First-principles data

We ran LAK on cesium potassium antimonide(110) (space group Fm-3m) (film thickness 6.0 Å) and found that its electron affinity is 1.91 eV. Experiment gives CsK2Sb (Fm-3m) an electron affinity of 1.1 eV.

When Au2Ba5O8 (space group I4/mmm) is calculated with DFT-PBEsol, the formation energy is -1.99 eV per atom.

When TiNaCsO3 (space group Cmcm) is calculated with r2SCAN+D3(BJ), the calculated widest gap near the Fermi level is 4.019 eV and the calculated gap between filled and empty levels is 4.019 eV.

We ran DFT-PBEsol on Ni3Pd2PtFe4 (space group P4mm) and found that its transverse speed of sound in a polycrystal is 2.896 km/s and its elastic Debye temperature is 418.9 K.

We ran BEEF-vdW on Fe substituting for Ga in wolframite-type GaTaO4 (space group P2/c) (1 in 4) and found that its calculated widest gap near the Fermi level is 1.027 eV and its calculated gap between filled and empty levels is 1.027 eV. In experiments on undoped GaTaO4 (P2/c), the band gap is 4.61 eV (powder, diffuse reflectance).

When Nb3B2(101) (space group P4/mbm) (film thickness 8.7 Å) is calculated with r2SCAN+SOC, the density of states within about 0.2 eV of the Fermi level is 0.537 states/eV per atom.

When a Cu-on-Zn substitution (Cu_{Zn}) in zinc oxide (space group P3m1) (1/18 substitution) is calculated with DFT-r2SCAN, the lattice constant a is 3.236 Å, the lattice constant c is 5.237 Å, the mean distance from the doped site to its 4 nearest neighbours is 1.985 Å and the change in volume per atom is -0.103 %.

We ran MVS on Al3ZnCo2 (space group P4/mmm) and found that its calculated band gap is 0.00 eV.

When CoIrMo2(110) (space group P4/mmm) (film thickness 3.8 Å) is calculated with MS0 (remark: doubtful: it includes the strain energy of another functional's geometry), the surface energy is 3.21 J/m².

We ran DFT-HSE06 on Ga4InBP6 (space group P3m1) and found that its calculated widest gap near the Fermi level is 0.957 eV and its calculated gap between filled and empty levels is 0.957 eV.

When a neutral Zr self-interstitial (Zr_{i}) in Pt3Ti2Zr3 (space group P63/mcm) (32-atom host supercell) is calculated with DFT-PBEsol, the density of states within about 0.4 eV of the Fermi level is 1.045 states/eV per atom.

When AlZn3Mg2 (space group R-3m) is calculated with DFT-PBEsol, the density of states within about 0.4 eV of the Fermi level is 0.331 states/eV per atom.

When Ga3Al5As7Sb (space group Cm) is calculated with r2SCAN+D3(BJ), the calculated widest gap near the Fermi level is 1.348 eV and the calculated gap between filled and empty levels is 1.348 eV.

We ran DFT-r2SCAN on a Zr-on-Ti substitution (Zr_{Ti}) in Cr4TaTi (space group F-43m) (1/4 substitution) and found that its substitution energy is 0.50 eV.

We ran PET-OMat-S (machine-learned potential) on V4TiZrN2 (space group Imma) and found that its transverse speed of sound in a polycrystal is 3.490 km/s and its elastic Debye temperature is 501.4 K.

When Co5Nb(100) (space group Cmmm) (film thickness 7.1 Å) is calculated with DFT-PBEsol, the density of states within about 0.2 eV of the Fermi level is 1.381 states/eV per atom, the spin polarisation near the Fermi level is -58.45 % and the largest spin moment on one atom is 1.644 μB.

When the (11-20) surface of Cd3Hg2SeTe4 (space group R3m) (4.5 Å film) is calculated with DFT-r2SCAN, the surface energy is 0.19 J/m².

When a Cl-on-Te substitution (Cl_{Te}) (site 1 of 2) in Sc6As2Te3Se (space group P-1) (1/9 substitution) is calculated with BEEF-vdW (remark: doubtful: it includes the strain energy of another functional's geometry), the substitution energy is -0.32 eV.

When the (101) surface of MgSc4Al5 (space group P4/mmm) (12.5 Å film) is calculated with SOGGA, the density of states within about 0.2 eV of the Fermi level is 0.783 states/eV per atom.

When monoclinic zinc diarsenide(001) (film thickness 7.8 Å) is calculated with DFT-HSE06, the calculated smallest direct gap is 1.372 eV. Measurements on bulk ZnAs2 (P21/c) find a band gap of 1.05 eV (a direct gap, at an unstated temperature, from exciton absorption spectra).

We ran DFT-r2SCAN on Y substituting for Zr in Zr4RhGe (space group I422) (1 in 16) and found that its substitution energy is 0.42 eV.

We ran SCAN+rVV10 on a neutral O interstitial (O_{i}) in Ag4Pd5Pt (space group P4/mmm) (40-atom supercell, referenced to the pure elements) (remark: doubtful: it includes the strain energy of another functional's geometry) and found that its formation energy is 0.90 eV.

When a neutral Sc self-interstitial (Sc_{i}) in SnPt2Sc (space group P63/mmc) (32-atom host supercell) is calculated with DFT-PBEsol, the density of states within about 0.4 eV of the Fermi level is 0.342 states/eV per atom.

When Al4Co2TaTi (space group P4mm) is calculated with DFT-r2SCAN, the volume is 14.4 Å³ per atom.